Within DFT-PBEsol, ZrNbCAs [P-3m1] (P-3m1 order with 10% unlike pairs) is found to have a volume of 14.9 Å^3/atom.
CO2 [P42/mnm] was studied in SevenNet-l3i5+D3(BJ) (machine-learned potential), where its volume equals 14.3 Å^3/atom. In experiments on CO2 (Pa-3), the volume is 14.82 Å³/atom (150 K, diffraction).
Within DFT-PBEsol, tetragonal CrB [I41/amd] is found to have a volume of 8.1 Å^3/atom. Experiment gives CrB (Cmcm) a volume of 8.55 Å³/atom (diffraction).
Within SevenNet-0 (machine-learned potential), CaSe2 [Pna21, No. 33] is found to have a volume of 26.4 Å^3/atom.